Computed values

quartz (SiO$_2$) (P3$_2$21, trigonal), biaxially strained by +0.75% in the (11-20) plane by Tersoff (force field) -> volume 13.9 Å³/atom; vs experiment: unstrained SiO2 (P3221): volume = 12.58 Å³/atom (298 K, diffraction)